SCAN gives zirconium germanate (ZrGeO4) (P-4m2, No. 115) (remark: doubtful) a direction-averaged hole mass m_h (harmonic mean) of 1.543 m₀.
rev-vdW-DF2 predicts that As2Ge2Te5 (P-3m1, No. 164) has a V/N of 28 A^3/atom.
PBE gives HfTi3Si4 (P21/m) (-2.25% uniaxial strain along [100], other dimensions held) a density of states within about 0.4 eV of the Fermi energy of 0.388 states/eV per atom, a total energy per atom referenced to zero strain of 7.979 meV per atom and an axial stress under uniaxial loading (tensile positive) of -7.303 GPa.
LDA gives delafossite AlAuO2 (R-3m, No. 166) (remark: doubtful) a direction-averaged hole mass m_h (harmonic mean) of 0.420 m₀.
PBEsol predicts that manganese(II,III) oxide (Mn3O4) (Fdd2, No. 43) (-2.4% strain along [001], no Poisson relaxation) has an avg. NN distance r_NN of 1.899 angstrom, a shortest Mn–neighbor distance in the first coordination shell of 1.881 angstrom and a distance from Mn to its farthest first-shell neighbor of 1.974 angstrom.
PBEsol predicts that HfMoN2 (P-6m2, No. 187) (-1% equibiaxial strain in (0001)) has a strain perpendicular to the (0001) plane of 0.909 %.
PET-OMAD-S (machine-learned potential) gives In7AlAs8 (Pmm2) a heat of formation of -0.2 eV per atom.
rigid-ion Morse (force field) gives Ba2CaO9Ti3 (Cmmm, No. 65) a G_VRH of 88.71 GPa, a modulus of elasticity (Hill average) of 226.0 GPa, a Poisson's ratio ν_H in the Hill approximation of 0.274, a longitudinal sound velocity v_l (polycrystalline) of 7.262 km/s, a polycrystalline transverse sound velocity of 4.054 km/s and a Θ_D (elastic) of 581.3 K.
LDA gives O2SnZn (P4mm, No. 99) a CBM effective mass of 0.47 m₀.
PBEsol gives PtRh (R-3m, No. 166) a density of states within about 0.2 eV of the Fermi energy of 1.662 states/eV per atom and a mean Fermi velocity ⟨v_F⟩ of 4.324 10⁵ m/s.
PBEsol gives tetragonal CaTiO3 (I4/mcm) (+2.25% uniaxial strain along [100]) a V/N of 11 A^3/atom. In the lab, unstrained CaTiO3 (I4/mcm) shows a volume of 11.76 Å³/atom (298 K, diffraction).
PBEsol predicts that B2SiV5 T2 phase (+2% axial strain in the [110] direction) has a density of states within about 0.4 eV of the Fermi energy of 0.490 states/eV per atom, a total energy per atom referenced to zero strain of 5.491 meV per atom and an axial stress under uniaxial loading (tensile positive) of 7.989 GPa.